Simulation summary

Crystal	Space group	System	Method	Remark	Result	lab value
tellurantimony (Sb2Te3)	-	isolated sheet, 3 ML	DFT-HSE06	-	computed band gap 0.57 eV	bulk Sb2Te3 (rhombohedral, R-3m): band gap 0.3 eV
MgCdZnTe3	P3m1	(11-20) surface, 9.1 Å film	HSE06@PBE	-	ionization potential (IP) 5.92 eV	-
Al1 Cs2 Ga1 S4	C2	-	DFT-PBEsol	-	polycrystalline P-wave velocity 2.854 km s⁻¹; transverse sound velocity v_t of the polycrystalline aggregate 1.563 km s⁻¹; θ_D^el 166.7 K	-
Ga1 In3 Te4	Pm	-	r2SCAN+D3(BJ)	-	cell length a 7.375 angstrom; unit-cell parameter b 4.254 angstrom; lattice parameter c 9.129 angstrom; density 5.566 g/cm³; average nearest-neighbor distance ⟨d_NN⟩ 2.726 angstrom; lattice angle β of the conventional cell 105.6 degrees	-
Ge1 Pd3 Pt3 Si2	Amm2	Cd atom occupying a Pd lattice site (11-fold site), Cd doping level: 11.1%	DFT-PBEsol	-	N(E) within ~0.4 eV of E_F 0.152 states/eV per atom	-
Al1 As1 Ga1 In1 Sb2	Pm	-	DFT-r2SCAN	-	InGaAlAs3–InGaAlSb3 mixing energy (Pm endmembers as reference) 35.44 meV per atom	-
CoAl4	R-3m	Mn substituting for Co, 14.3% Mn	DFT-PBE	-	cell length a 2.829 angstrom; lattice parameter c 32.24 angstrom; avg. dopant–NN distance (6 neighbors) 2.550 angstrom; relative change in volume per atom 0.520 %	-
Ga2 Rh1 Ru1	Fm-3m	(110) surface plane, thickness t = 10.6 Å	DFT-PBEsol	-	N(E) within ~0.2 eV of E_F 0.476 states/eV per atom	-
As2 Ta1	C2/m	(100) surface plane, thickness t = 8.1 Å	DFT-PBE	-	electron work function 4.67 eV	-
In2Al5Ga3N10	Pm	-	MACE-MPA-0+D3(BJ) (machine-learned potential)	-	G_H 135.0 GPa; Hill-averaged Young's modulus 338.9 GPa; largest normal-mode wavenumber at the simulation cell's Brillouin-zone center 712.0 cm^-1; InAl4N5–InGa4N5 mixing energy (R-3m endmembers as reference) 20.55 meV per atom; Poisson's ratio (Voigt–Reuss–Hill average) 0.255; polycrystalline P-wave velocity 8.112 km s⁻¹	-
Ni2Si	Pnma	(010) surface, 7.4 Å film	DFT-PBE	-	N(E) within ~0.2 eV of E_F 0.570 states/eV per atom	-
beta-MoGe2	I4/mmm	Bi atom occupying a Ge lattice site, 1/18 substitution	MS2	-	N(E) within ~0.4 eV of E_F 0.259 states/eV per atom	-
Cr1 Mo1 N2	P63/mmc	(10-10) surface plane, thickness t = 9.6 Å	DFT-PBE	doubtful	surface formation energy 1.97 J/m²	-
Ga2 Se1 Te1	P-3m1	isolated sheet, 3 ML	LAK	-	computed minimum direct energy gap 1.556 eV	GaTe0.5Se0.5 (alloy, monoclinic, C2/m): band gap 1.8 eV (nanostructure, photoluminescence)
Br1 Ge2 P1	Pmn21	isolated sheet, 2 ML	DFT (LDA)	-	conduction band minimum below the vacuum level 4.35 eV	-
Rh3Co2Al5	C2/m	-	SevenNet-0 (machine-learned potential)	-	volume per atom 12.9 Å³/atom	-